Computed values

formula  symmetry  theory  atomic volume [Å³ per atom]  measured
SrIn2Sn  P4/mmm  r²SCAN  28.2  -
Cr2 O7 Rb2  No. 15  r²SCAN+rVV10  17.0  volume = 17.69 Å³/atom (diffraction)